DFT results

Crystal, Space group, System, lab value, Method, Remark, Result
W, Im-3m, "interstitial S, most stable site, S next to 6 W, S taken from H2S with release of H2", -, PBEsol on rescaled r²SCAN geometries, not checked against measurements, dissolution energy neglecting zero-point vibrations 5.83 eV; ΔE_sol (with r2SCAN ZPE correction) 5.78 eV
the gas-phase dissociative ionization e⁻ + OsO2F2 → OsO2F + F⁺ + 2 e⁻, -, -, -, ωB97M-V//ωB97X-D3(BJ), not checked against measurements, minimum energy thermochemically required for the reaction at 0 K 20.79 eV
ceria (CeO2), Fm-3m, interstitial Cl, -, r2SCAN, -, "Q_Bader(Cl), q = +5 1.32 e; Q_Bader(Cl), q = +3 0.89 e; Q_Bader(Cl), q = +1 0.14 e; Q_Bader(Cl), q = -1 -0.51 e"
interstitial H near SiO₂ on the (0001) and (000-1) faces of 4H-SiC, -, "2.0 Å into the amorphous SiO2 from interface 2, the C face, (000-1), of 4H-SiC against SiO2, bonded to 1 O at charge +1, bonded to 1 C at charge -1, Fermi level at the VBM of 4H-SiC, against H2 molecules", -, HSE06, one site in one model; its depth differs with its charge; not checked against measurements, defect formation energy in charge state -1 1.96 eV
"hydrogen interstitial (H_i) in low-density amorphous InGaZnO₄, density 5.53 g/cc", -, 168-atom sample no. 2, -, HSE06 (relaxed in HSE06) + transition-state theory with r²SCAN prefactors, "a learned potential made the glass; the activation energy is too high, to judge by measurements", "diffusion activation energy of the defect (charge state +1, 100–400 °C) 1.35 eV; log10 of the Arrhenius prefactor of the diffusivity in cm²/s for charge +1 between 100 and 400 °C -1.2"
the aqueous reaction SiH2F(GeH3) + H2O2 → H2O + SiHF(OH)(GeH3), -, "undissociated molecules at 1 mol/L in pure water, no explicit solvent", -, LC-ωPBE-D3(BJ)/SMD//B3LYP-D4, checked against only a few measurements, Gibbs free energy change for the reaction at 25 °C -440.0 kJ/mol
1H-CaAlSi, -, -, "a = 4.196, c = 4.414 Å (hexagonal 1H, flat AlSi planes, single crystal, synchrotron x-ray and neutron diffraction)", RPBE, -, a-axis length 4.237 Å; unit-cell parameter c 4.454 Å
AlN, P6₃mc, "Fe substituting for Al at the I1 intrinsic stacking fault on (0001), charge 0", -, r2SCAN, not checked against measurements, "E_seg at the site nearest the fault plane, negative for binding -0.043 eV; E_seg at the most stable site near the fault, negative for binding -0.060 eV; Δγ per 1% of sites (dilute random solution estimate) -1.3 mJ/m²"
*Mo(NH₃)F₆ → *MoF₆ + *NH₃ on β-Mo₂N(001) (Mo/N-terminated), -, -, -, optB88-vdW//rev-vdW-DF2, the same calculation in rev-vdW-DF2 missed its lab check, forward activation barrier from the adsorbed reactant 1.02 eV
adsorbate-free Ru(0001), -, "F atom (bonded to Si, and to Ru of the surface) of intact adsorbed SiMe3F, coverage 0.99 per nm²", -, PBEsol ΔSCF on r²SCAN+rVV10 geometries, "its lab check passed, but had no case like this; at best metastable, as a reacted form is lower", "EB(F 1s) (EF = 0, calibrated to one experimental line) 685.82 eV"
a-Hf₂Si₂O₅N₂, -, "reaction Hf-O + HF → Hf-F + H-O of one molecule with one Hf-O bond, lowest found in a search over such bonds", -, rev-vdW-DF2 on r²SCAN+rVV10 geometries, "barely checked against measurements; a learned potential made the glass; probably about 0.2 eV too low, to judge by coupled cluster on molecules; the search is unsure in glasses with a metal; the molecule may have easier ways to react; the attacked bond doesn't fully break", E(TS) − E(free molecule) − E(empty glass) -0.64 eV
a-Al₂O₃ (7.2 OH/nm²), -, "reaction O-H* + Ru(PhEt)(Et-chd) → O-Ru(PhEt)(Et-chd·H)* (Ru(PhEt)(Et-chd) = (1-ethyl-1,4-cyclohexadiene)(ethylbenzene)ruthenium), 1.11 nm² cell", -, optB88-vdW//r²SCAN+rVV10, r2SCAN+rVV10 missed its lab check on barriers; a lower path may exist; crowded by its periodic images; one patch of a glass that a learned potential made; the slab has a lower form, barrier height measured from the adsorbed state 1.46 eV; saddle-point energy relative to the isolated reactants 0.03 eV